First-principles data

tetragonal BeZnS2 (space group P-4m2) / PET-OMat-S (machine-learned potential) (remark: without LO-TO splitting) / top zone-centre optical mode: 552 cm^-1
orthorhombic Al3SbTe2 (space group Immm) / r²SCAN / average volume per atom: 24 Å^3/atom
tetragonal LiTl4F5 (space group I4/m) / PBEsol / ε(0): 24
anti-ReO3 Cu3N, -1.5% uniaxial deformation along [111] / CAM-B3LYP / average volume per atom: 14 Å^3/atom; vs lab value: unstrained Cu3N (Pm-3m): volume 13.87 Å³/atom (diffraction)
CdI2-type HfSe2, [1-100]–[11-20] shear strain: +1.2% / LDA / calculated VBM–CBM gap: 0.0 eV; vs lab value: HfSe2 (P-3m1): band gap 1.13 eV (n-type)
orthorhombic Tl2SCl6 (space group Immm) / HSE06 / average volume per atom: 28 Å^3/atom
rhombohedral InGaAs2 (space group R3m) / HSE03 / calculated Eg (direct): 0.340 eV; vs lab value: Ga0.5In0.5As (alloy, F-43m): band gap 0.72 eV (polycrystal, 300 K, direct, n = 5e16 to 2.5e18 cm-3, photoconductivity)
rhombohedral ScIn2AlN4 (space group R-3m) / OFR2 / average volume per atom: 11 Å^3/atom
monoclinic Sc2InGa3N6 (space group Pm) / r²SCAN+D3(BJ)-ATM / average volume per atom: 11 Å^3/atom
tetragonal RuNiGe (space group P4/nmm) / LDA / total magnetic moment per atom: 0.1 μ_B/atom
Ba2Cd2Au4ZnHg (space group C222) / HSE06 (remark: doubtful) / electronic DOS in a window of about ±0.2 eV centered on the Fermi energy: 0.432 states/eV per atom
monoclinic Ba2CdGa2O6 (space group C2/m) / MACE-MPA-0 (machine-learned potential) / average volume per atom: 17 Å^3/atom
trigonal Ti3PtS3Se5 (space group P3m1) / r²SCAN+rVV10 / average volume per atom: 21 Å^3/atom
hexagonal CuHgAs (space group P6_3mc) / HSE06 (remark: doubtful: it relaxed to a cell whose proportions differ from the given one's by over 8%) / average volume per atom: 22 Å^3/atom
tetragonal PbNi2Sn2O7 (space group I4/mmm) / r²SCAN (remark: not the ground state) / total magnetic moment per atom: 0.3 μ_B/atom
RbCsMgBrCl3 (space group I4mm) / r²SCAN+D3(BJ) / mh* (harmonic average over directions): 3.039 mₑ
hexagonal Nb2NiAl3 (space group P6_3/mmc) / vdW-DF-cx / formation energy from the elements: -0.5 eV atom⁻¹
orthorhombic Rb2AuCl (space group Cmcm), +1.2% uniaxial deformation along [010] / r²SCAN / calculated Eg (direct): 0.685 eV
Heusler FeCo2In (space group Fm-3m) / HSE06 / total magnetic moment per atom: 1.7 μ_B/atom
rhombohedral Sc4GaAl3N8 (space group R3m), same cell size and shape as Sc4InAl3N8 / DD-r²SCANH / calculated Eg (direct): 2.311 eV
tetragonal AgGeSeF (space group P4/nmm) / PBEsol / wavenumber of the lowest-lying optical phonon at the Brillouin zone centre (negative if imaginary): -143.1 cm^-1
Mg2Si2Bi3Sb (space group C2) / HSE06 / calculated Eg (direct): 0.509 eV
orthorhombic Nb3Ir5 (space group Amm2) / MS-PBEl / electronic DOS in a window of about ±0.2 eV centered on the Fermi energy: 0.611 states/eV per atom
trigonal MgZnSe2 (space group P3m1) / WC / Debye temperature from elastic wave velocities: 235.3 K
tetragonal NaZnAsO4 (space group I-4) / PBEsol / ε(0): 6
hexagonal Li6AsSb (space group P-6m2) / HSE06 / formation energy from the elements: -0.8 eV atom⁻¹
orthorhombic MgGeAsP (space group I2_12_12_1) / PBEsol (remark: doubtful) / mean high-frequency relative permittivity: 10.87 / mean long-wavelength refractive index: 3.296
monoclinic OsGaOCl4 (space group C2/m) / r²SCAN+rVV10 / electronic DOS in a window of about ±0.2 eV centered on the Fermi energy: 0.286 states/eV per atom
monoclinic MgZn7S4O4 (space group Cm) / LDA / ΔE_mix vs. P3m1 MgZn7O8 and P3m1 MgZn7S8: 73.00 meV/atom
orthorhombic Cd3Se2Te (space group Pmm2), same cell size and shape as Hg3Se2Te / HSE06 / calculated VBM–CBM gap: 1.3 eV
cubic Na2InPb (space group F-43m) / PET-OMAD-S (machine-learned potential) / wavenumber of the lowest-lying optical phonon at the Brillouin zone centre (negative if imaginary): 69.82 cm^-1
hexagonal V3Cu4 (space group P6/mmm) / LDA / electronic DOS in a window of about ±0.2 eV centered on the Fermi energy: 0.628 states/eV per atom